DFT results

Crystal; Space group; System; Theory; Remark; Result; measured
rock-salt LaTe; Fm-3m, #225; -; r2SCAN meta-GGA; doubtful: it includes the strain energy of another functional's geometry; formation energy -1.83 eV per atom; formation enthalpy = -279.2 kJ/mol (298 K, Knudsen effusion mass spectrometry)
RbGeCl3; P2_1/m, #11; (100) face, d_slab = 5.5 Å; SCAN; -; calculated band gap 4.29 eV; bulk RbGeCl3 (P21/m): optical gap = 3.9 eV (powder, UV-visible absorption edge)
orthorhombic MgGeN2; -; (100) face, d_slab = 13.7 Å; DFT (PBEsol); -; surface energy 1.76 J/m²; -
Cd2SiO4; Pbam, #55; (010) face, d_slab = 4.9 Å; PBEsol+D3; doubtful: it includes the strain energy of another functional's geometry; surface energy 1.78 J/m²; -
Pb2MgMoO6; I4/m; -; DFT (PBEsol); -; mean electron effective mass 0.96 electron masses; -
ordered Ta0.5Nb0.5N; P-6m2, #187; (11-20) face, d_slab = 8.9 Å; DFT (PBEsol); -; density of states at the Fermi level 0.278 states/eV per atom; -
zinc-blende CuCl; F-43m, #216; (110) face, d_slab = 9.4 Å; HSE06 hybrid DFT; -; electron affinity 3.68 eV; -
Na2SO4-V; -; -; r2SCAN meta-GGA; -; formation energy -1.97 eV per atom; formation enthalpy = -1387.1 kJ/mol (orthorhombic, 298 K)
Li4Mg; C2/m; (100) surface, 13.7 Å film; DFT (PBE); -; work function 3.10 eV; -
HgS; P6_3mc, #186; (10-10) face, d_slab = 7.2 Å; revTPSS; doubtful: it includes the strain energy of another functional's geometry; surface energy 0.17 J/m²; -
ordered NiS0.5Se0.5; P4mm, #99; -; rev-vdW-DF2; -; calculated band gap 0.00 eV; -
rutile GeO2; P4_2/mnm, #136; neutral Ge-site vacancy (V(Ge)), O-rich limit, 48-atom supercell; SevenNet-l3i5+D3(BJ) (machine-learned potential); -; formation energy 7.03 eV; -
Na2HF; P4/mmm, #123; -; DFT (PBE); doubtful: it includes the strain energy of another functional's geometry; energy of mixing from NaF and NaH in the Fm-3m structure 6.618 meV/atom; -
Pb2ZrTiO6; P4mm, #99; In dopant on a Pb site (In(Pb)), substituted fraction x = 1/6; DFT (PBEsol); -; "net spin moment of the cell 0.998 μB; largest spin moment on one atom 0.379 μB"; -
Ti4CdAlC2; P-6m2, #187; neutral antisite Al on the Cd sublattice (Al(Cd)), 32-atom host supercell; DFT (PBEsol); -; "mean outward shift of the defect site's first shell of neighbours -0.016 Å; largest shift of a host atom 0.035 Å"; -
Li2TaNbO6; Fm-3m, #225; -; SevenNet-l3i5 (machine-learned potential); -; volume 12.5 Å³ per atom; -
Ta2F; Fmmm, #69; -; r2SCAN meta-GGA; -; density of states within about 0.4 eV of the Fermi level 0.612 states/eV per atom; -
HfSnS4; P-3m1, #164; neutral antisite Sn on the Hf sublattice (Sn(Hf)), 24-atom host supercell; r²SCAN+D3(BJ); -; "mean outward shift of the defect site's first shell of neighbours 0.025 Å; largest shift of a host atom 0.026 Å"; -
GaAlPSb; R3m; neutral Ga vacancy, 28-atom cell, from the pure elements; MACE-MPA-0 (machine-learned potential); -; formation energy 1.23 eV; -
TaNbMoWAs8; Cm, #8; -; SCAN; -; density of states within about 0.4 eV of the Fermi level 0.310 states/eV per atom; -
NbWS3Te; P3m1; neutral S vacancy (site 2 of 3), 24-atom cell; PBE+D3(BJ); -; density of states within about 0.4 eV of the Fermi level 0.361 states/eV per atom; -
SrGaAl2As; P3m1, #156; Si dopant on a Ga site (Si(Ga)), substituted fraction x = 1/6; DFT (PBEsol); -; substitution energy -0.30 eV; -
NaInO2; R-3m, #166; (10-10) face, d_slab = 4.7 Å; WC; doubtful: it includes the strain energy of another functional's geometry; surface energy 1.58 J/m²; -
MgTiB4; P6/mmm, #191; -; DFT-LDA; -; "lattice constant a 3.010 Å; lattice constant c 6.697 Å; density 3.647 g/cm³; mean distance to the nearest neighbour 1.963 Å; shortest distance between two atoms 1.738 Å"; -
MnFePdSi; F-43m, #216; -; DFT (PBEsol); -; elastic Debye temperature 423.4 K; -
ordered Zr0.5Ti0.5Te2; P2/m, #10; 2D sheet, 3-layer slab; PBE+D3(BJ); -; cleavage energy 0.64 J/m²; -
In4NPAs2; Cm, #8; (010) face, d_slab = 8.3 Å; DFT (PBE); -; surface energy 0.42 J/m²; -
MgZnO2; P3m1; (11-20) surface, 6.5 Å film; DFT (PBEsol); -; ionization potential 5.81 eV; -
Be3ZnS2Se2; R3m, #160; (11-20) face, d_slab = 7.2 Å; WC; -; electron affinity 3.56 eV; -
SnCuO2; P4mm; -; PBE+D3(BJ); -; volume 15.3 Å³ per atom; -
rock-salt ZrN; -; -; DFT (PBEsol); -; volume 11.8 Å³ per atom; volume = 11.99 Å³/atom (diffraction)
LaPb3; P4/mmm; neutral La vacancy, under +1% of biaxial strain in the (001) plane, 32-atom cell; DFT-LDA; -; density of states within about 0.4 eV of the Fermi level 0.569 states/eV per atom; -